Calculations on SnF2 (P41212) with PET-OMat-S (machine-learned potential) yield a lowest optical phonon at the zone centre (negative if imaginary) of 29.28 cm⁻¹.

Calculations on hexagonal close-packed Sr with PBE+D3 yield a density of states within about 0.2 eV of the Fermi level of 1.382 states/eV per atom and a mean Fermi velocity of 2.617 10⁵ m/s.

Calculations on WP2 (C2/m) (-0.75% uniaxial strain along [100]) with GGA-PBEsol yield a lattice constant a of 8.398 Å, a lattice constant b of 3.153 Å, a lattice constant c of 7.457 Å, a density of 9.458 g/cm³, a mean distance to the nearest neighbour of 2.373 Å and a shortest distance from P to its first shell of neighbours of 2.179 Å. In the lab, WP2 (alpha, monoclinic OsGe2-type, C2/m) shows a = 8.49, b = 3.162, c = 7.456 Å (single crystal, single-crystal X-ray diffraction, on the paper's own axes). In the lab, unstrained WP2 (α, C2/m) shows a density of 9.3 g/cm³.

Calculations on tetragonal In2PAs (P-4m2, #115) (at 1 gigapascals) with GGA-PBE yield a change in volume of -1.824 %.

With GGA-PBEsol, we obtain for trigonal CTi3O8 (P3m1, #156) a calculated band gap of 2.49 eV.

With r²SCAN, we obtain for orthorhombic ZnVO3 (Cmcm, #63) a formation energy of -2.26 eV/atom.

With PET-OMat-S (machine-learned potential), we obtain for tetragonal NbGe2 (I4/mmm, #139) (at 9 gigapascals) a volume of 15.7 Å³/atom.

Calculations on hexagonal ScTi6Nb (P-6m2, #187) (under +3% shear between [1-100] and [0001]) with GGA-PBEsol yield a calculated band gap of 0.00 eV.

Calculations on calcite-type NaNO3 (-2% isotropic strain within the (0001) plane) with PBE+D3 yield an energy relative to the unstrained cell of 2.005 meV/atom and a mean in-plane stress, positive in tension of -1.293 GPa.

With LDA, we obtain for rhombohedral MgZnO2 (R-3m, #166) a formation energy of -2.56 eV/atom.

Calculations on 15R-SiC (R3m, #160) (+1% strain along the [0001] axis, no transverse cell relaxation) with GGA-PBEsol yield a mean distance to the nearest neighbour of 1.890 Å, a shortest distance from Si to its first shell of neighbours of 1.889 Å and a longest distance from Si to its first shell of neighbours of 1.909 Å.

With GGA-PBEsol, we obtain for hexagonal ZnS (P63mc, #186) ((0001) in-plane biaxial strain of +3%, no out-of-plane cell relaxation) a mean electron effective mass of 0.16 m_e. Experiment gives unstrained ZnS (phase not stated) an electron mass of 0.28 m_e (300 K).

Calculations on C49 HfSi2 with rev-vdW-DF2 yield a volume of 16.3 Å³/atom. Experiment gives it a volume of 16.23 Å³/atom (diffraction).

Calculations on AgIn (P4/mmm) (+1% biaxial strain in the (110) plane) with LDA yield a calculated band gap of 0.00 eV.

With GGA-PBEsol, we obtain for YScAlN3 (P2/c) a shortest distance from Al to its first shell of neighbours of 2.055 Å and a longest distance from Al to its first shell of neighbours of 2.275 Å.

With PET-OMat-S (machine-learned potential), we obtain for Ni3Pd (P-6m2) a formation energy of 0.09 eV/atom.

Calculations on cubic TiCo (Pm-3m, #221) (-0.75% isotropic strain within the (001) plane) with GGA-PBEsol yield a density of states within about 0.2 eV of the Fermi level of 1.147 states/eV per atom, a mean Fermi velocity of 3.161 10⁵ m/s, a spin polarisation near the Fermi level of 9.90 %, a largest spin moment on one atom of 0.682 μB, an energy relative to the unstrained cell of 1.218 meV/atom and a mean in-plane stress, positive in tension of -1.100 GPa.

Calculations on CuPt-ordered In2AsSb with GGA-PBE yield a volume of 33.0 Å³/atom.

Calculations on NiPtTe2 (P-3m1) (on the lattice of PdPtTe2) with RPBE yield a density of states within about 0.2 eV of the Fermi level of 0.683 states/eV per atom and a mean Fermi velocity of 4.682 10⁵ m/s.

Calculations on monoclinic Y2HfTiO7 (Cm, #8) (-1% isotropic strain within the (010) plane) with HSE03 yield a calculated smallest direct gap of 5.736 eV.

Calculations on hexagonal InY6Li (P-6m2, #187) (at the lattice parameters of CaY6Li) with GGA-PBE yield a density of states within about 0.2 eV of the Fermi level of 1.606 states/eV per atom, a shear modulus (Hill average) of 15.42 GPa, a Young's modulus (Hill average) of 39.04 GPa, an elastic constant C11 of 50.44 GPa, an elastic constant C12 of 21.26 GPa and an elastic constant C13 of 14.76 GPa.

Calculations on tetragonal SrPbBr4 (P4/nmm, #129) (at 2 gigapascals) with HSE06 yield a calculated band gap of 3.25 eV.

Calculations on cubic Ti (Fm-3m, #225) with LDA yield a bulk modulus of 125 GPa. Measurements on Ti (α (hcp), P63/mmc) find a bulk modulus of 105.1 GPa.

Calculations on tetragonal WNi (P4/mmm, #123) (-2.4% isotropic strain within the (001) plane) with GGA-PBEsol (remark: without LO-TO splitting) yield a highest zone-center phonon frequency of 249 cm-1.